Computed values

AM05 predicts that a (101)-oriented surface of β-BaZn2As2 (t_film = 11.7 Å) has an ionisation energy of 4.24 eV.
revPBE predicts that a (110)-oriented surface of body-centered cubic Nb (t_film = 11.7 Å) has a density of states within about 0.2 eV of the Fermi energy of 1.432 states/eV per atom.
SevenNet-l3i5+D3(BJ) (machine-learned potential) predicts that BaZrO3 in I4/mcm has a C44 of 41.01 GPa, a Poisson's ratio (Voigt–Reuss–Hill average) of 0.301, a polycrystalline longitudinal elastic wave velocity vl of 6.259 km/s, a vt (polycrystal) of 3.341 km/s and a Debye temperature from elastic wave velocities of 449.3 K. In the lab, BaZrO3 (Pm-3m) shows a Poisson's ratio of 0.237 (polycrystal, 96% dense, 298 K) and a Debye temperature of 544 K (from elastic constants, ultrasonic pulse echo).
DFT-HSE06 gives the (11-20) surface of CdHgTe2 in P3m1 (9.2 Å film) an electron affinity χ of 3.79 eV.
DFT-r2SCAN gives a (10-10)-oriented surface of L1₁-ordered PtCu (t_film = 5.5 Å) a work function φ of 5.10 eV.
PBE+D3 gives In3GaAl2As6 in Pm (remark: doubtful: it includes the strain energy of another functional's geometry) a mixing enthalpy with respect to Pm In2AlAs3 and Pm Ga2AlAs3 of 12.05 meV/atom.
DFT-PBE predicts that a (11-20)-oriented surface of w-BN (t_film = 6.4 Å) has an electron affinity χ of 2.87 eV. Measurements on BN (cubic, F-43m) find an electron affinity of -0.3 eV.
MACE-MPA-0 (machine-learned potential) predicts that WTe2MoO12 in P4/mmm has a volume of 14.1 Å³ per atom.
PBE0 predicts that a neutral Si antisite on the Ge site (site 1 of 5) in SiGe5N8 in Pm (28-atom simulation cell) has a calculated max. energy gap near EF of 4.874 eV and a calculated E_gap (HOMO-LUMO) of 4.874 eV.
DFT-PBEsol gives a neutral vanadium self-interstitial in Zr2V2GeSi in P4mm (24-atom supercell, referenced to the pure elements) (remark: doubtful) an E_f of 4.31 eV.
PBEsol+U predicts that Ba2MnSnO6 in P-3m1 has a total magnetic moment per atom of 0.30 μ_B/atom.
MACE-MPA-0 (machine-learned potential) predicts that Y2TaNbO8 in C2 has a compression modulus of 141 GPa.
r2SCAN+rVV10 gives a neutral Ta vacancy in TaMoS2Se2 in P-6m2 (biaxial ε∥ = -3%, (0001) plane in the ordered lattice's basis, cell size 24 atoms, μi at pure-element values) (remark: doubtful: it includes the strain energy of another functional's geometry) an E_f of 2.90 eV.
DFT-PBEsol predicts that O on the F site in fluorite CaF2 (1 in every 32 substituted) (remark: doubtful) has a highest spin moment of any atom of 0.789 μB.
DFT-PBE gives KNaH2S2 in Pm a hole conductivity effective mass (directional harmonic mean) of 1.038 mₑ.
DFT-PBE gives the (11-20) surface of ZrWN2 in P-6m2 (5.5 Å film) a calculated band gap of 0.00 eV.
DFT-PBEsol predicts that a (11-20)-oriented surface of HfZrC2 in R-3m (t_film = 4.9 Å) has a surface energy γ of 3.79 J/m².
AM05 gives diamond-cubic Ge in Fd-3m a density of states within about 0.4 eV of the Fermi energy of 0.037 states/eV per atom, a Voigt–Reuss–Hill shear modulus of 46.89 GPa, a Hill-averaged Young's modulus of 113.6 GPa, a C11 of 112.2 GPa, a C12 of 42.31 GPa and a C44 of 57.10 GPa. Experimentally, it has a shear modulus of 55.3 GPa, a Young's modulus of 128 GPa, a C11 of 124 GPa (diamond, 298 K, ultrasound), a C12 of 48.23 GPa (single crystal, 298 K) and a C44 of 66.7 GPa (cubic, single crystal).
DFT-PBEsol predicts that a neutral Na vacancy in NaH in I4/mmm (+1% biaxial (001) strain, 32-atom supercell, H-rich conditions) (remark: doubtful: it includes the strain energy of another functional's geometry) has an E_f of 2.62 eV.
PBEsol+D3 predicts that Br substituting for Se in SiSe2 in C2/c (1 in 24) (remark: doubtful: the moment doesn't fit the electron count, so bands are partly filled on this k-mesh) has a net spin magnetic moment per cell of 0.502 μB and a highest spin moment of any atom of 0.061 μB.
DFT-PBE gives Co3Ge2Se2 in R-3m a density of states within about 0.4 eV of the Fermi energy of 0.679 states/eV per atom.
DFT-PBEsol gives a (010)-oriented surface of InAlN2 in Pna21 (t_film = 6.6 Å) an ionisation energy of 5.59 eV.
DFT-PBE predicts that the (11-20) surface of Sr2Cl2BrI in R3m (4.8 Å film) has a mean nearest-neighbour distance of 2.916 Å, a slab thickness between the outermost nuclei of 3.718 Å and a shortest nearest-neighbor distance of 2.776 Å.
SevenNet-0 (machine-learned potential) gives Ba6SiGeO10 in I-42m (remark: doubtful: the cell and its end members may not have kept one structure) a mixing enthalpy with respect to I4/mcm Ba3GeO5 and I4/mcm Ba3SiO5 of 2.266 meV/atom.